Computed values

Compound; Space group; System; Functional; Remark; Result; observed
CaBi2O6; Pmn21; -; r2SCAN; -; ΔH_f -1.37 eV/atom; -
4H-ZnS; -; neutral missing Zn atom (V_{Zn}) (site 1 of 2), -1.5% biaxial strain in the (0001) plane, 32-atom supercell; PBEsol; -; "mean outward relaxation of the nearest neighbours around the defect -0.097 Å; maximum atomic displacement in the host lattice 0.142 Å"; -
NaCl-type HfC; -; neutral missing C atom (V_{C}), Hf-rich limit, 32-atom supercell; LDA; -; formation enthalpy -0.63 eV; -
SiO2; Cc, no. 9; -; PBE; -; "unit-cell parameter a 5.103 Å; unit cell dimension b 8.780 Å; c-axis length 8.417 Å; calculated density 2.117 g cm⁻³; average nearest-neighbor distance ⟨d_NN⟩ 1.622 Å; lattice parameter β (conventional cell) 91.42 °"; a = 18.54, b = 4.99, c = 23.83 Å (X-ray diffraction, on the paper's own axes), density 2.27 g/cm³ (low tridymite (monoclinic), 293 K)
Ta2MoCo; Fm-3m, no. 225; (110) facet, slab thickness = 4.5 Å; PBE; -; surface energy σ 2.43 J/m^2; -
CuI; P3m1; -; PBE+D3(BJ); -; conduction-band effective mass 0.21 m₀; CuI (F-43m): electron mass 0.33 m_e (from emission band temperature shift, exciton-electron collision emission)
wurtzite AlSb; -; (11-20) facet, slab thickness = 8.8 Å; TPSS; -; calculated band-gap energy 1.36 eV; bulk AlSb (phase not stated): band gap 1.6 eV (indirect, conduction minimum at X)
2H-WTe2; -; 2D form, thickness of 2 layers; optB88-vdW; -; E_vac − E_VBM 4.91 eV; -
Ga4AlAs5; Cm; -; LDA; -; directionally averaged hole effective mass (harmonic mean) 0.107 m₀; -
hexagonal CdTe; -; (10-10) facet, slab thickness = 12.1 Å; PBEsol+D3(BJ); -; E_vac − E_VBM 5.36 eV; CdTe (F-43m): ionisation energy 5.78 eV
Li6CoCl8; I4/mmm; Zn substituting for Li, 1 in 12; PBEsol; -; "total spin magnetic moment of the cell 5 μ_B; highest spin magnetic moment among all atomic sites 2.187 μ_B"; -
Ga5AlN6; P31m, no. 157; neutral missing Ga atom (V_{Ga}) (site 1 of 2), relative to the pure elements, supercell of 36 atoms; LDA; doubtful: it includes the strain energy of another functional's geometry; formation enthalpy 8.25 eV; -
Co2B; I4/mcm, no. 140; (101) facet, slab thickness = 6.5 Å; PET-OMat-S (machine-learned potential); -; surface energy σ 2.67 J/m^2; -
In4NPAs2; P1, no. 1; -; PBE+D3; -; calculated ε(lowest unoccupied) − ε(highest occupied) 0.018 eV; -
rhombohedral Ni3S2; -; -; PBE; -; average DOS within approximately ±0.2 eV of the Fermi level 0.388 states/eV per atom; -
2H-LaBr2; -; 2D form, layer count 1; PBE+D3(BJ); -; work function 4.04 eV; -
In2GaSb3; Imm2, no. 44; (010) facet, slab thickness = 20.7 Å; HSE06; -; EA 4.14 eV; -
Cd2In3GaO8; R-3m, no. 166; -; PBE; -; "VRH shear modulus G 46.84 GPa; Young's modulus (Voigt–Reuss–Hill average) 125.5 GPa; max. Γ phonon freq. (computed cell) 580.9 1/cm; mixing energy relative to CdIn2O4 and CdGa2O4 in the Fd-3m structure 13.81 meV atom⁻¹"; -
Cd4STe3; Pm; -; PBEsol; -; "unit-cell parameter a 7.312 Å; unit cell dimension b 4.462 Å; c-axis length 7.739 Å; calculated density 5.686 g cm⁻³; average nearest-neighbor distance ⟨d_NN⟩ 2.666 Å; average bond length from S to its 4 closest atoms 2.574 Å"; -
CsCl-type CsI; Pm-3m; (110) surface, 12.7 Å film; PBE; doubtful: it includes the strain energy of another functional's geometry; surface energy σ 0.09 J/m^2; -
LiPt; -; (11-20) surface slab, about 8 Å thick, with gold in place of the outermost lithium; PBEsol; -; calculated band-gap energy 0.00 eV; -
spinel ZnCr2O4; -; neutral missing Zn atom (V_{Zn}), 28-atom simulation cell; PBEsol; not the ground state; "total spin magnetic moment of the cell 22 μ_B; highest spin magnetic moment among all atomic sites 2.671 μ_B"; -
TaMoS2Se2; P-6m2, no. 187; I substituting for Se (I_{Se}), 1 in every 8 substituted; rev-vdW-DF2; -; average DOS within approximately ±0.4 eV of the Fermi level 0.353 states/eV per atom; -
NbMoAl10; R-3, no. 148; Mn substituting for Mo (Mn_{Mo}), 1 in every 4 substituted; r2SCAN+rVV10; -; "average DOS within approximately ±0.4 eV of the Fermi level 0.228 states/eV per atom; spin polarization around the Fermi energy -0.44 %"; -
Si2GeN4; P2_1/m, no. 11; (010) facet, slab thickness = 7.4 Å; PBEsol; -; E_vac − E_VBM 5.87 eV; -
B20 RuSi; -; (001) facet, slab thickness = 9.5 Å; PET-OMat-S (machine-learned potential); -; surface energy σ 2.10 J/m^2; -
TaW3Se8; Pmm2, no. 25; -; GFN1-xTB (tight binding); -; "average DOS within approximately ±0.4 eV of the Fermi level 0.288 states/eV per atom; VRH shear modulus G 36.10 GPa; Young's modulus (Voigt–Reuss–Hill average) 89.21 GPa"; -
La3YO6; P3m1; neutral O vacancy (site 4 of 6), 30-atom cell, from the pure elements; PBE; doubtful: it includes the strain energy of another functional's geometry; formation enthalpy 6.49 eV; -
W2MoGe2Si4; Fmm2, no. 42; neutral missing Ge atom (V_{Ge}), relative to the pure elements, supercell of 27 atoms; r2SCAN; -; formation enthalpy 1.65 eV; -
hexagonal GaP; -; -; HSE06; -; calculated band-gap energy 2.07 eV; GaP (P63mc): band gap 2.19 eV (nanostructure, film, 10 K, photoluminescence excitation)
Al2TeSe; -; Bi substituting for Se (Bi_{Se}) in a sheet, 1 in every 12 substituted; PBE+D3; doubtful; E_vac − E_VBM 5.24 eV; -
B2 FeCo; Pm-3m; -; PBE; -; total magnetic moment per atom 2.26 μB/atom; saturation moment per atom 2.35 μB (CsCl type (B2), atomically ordered)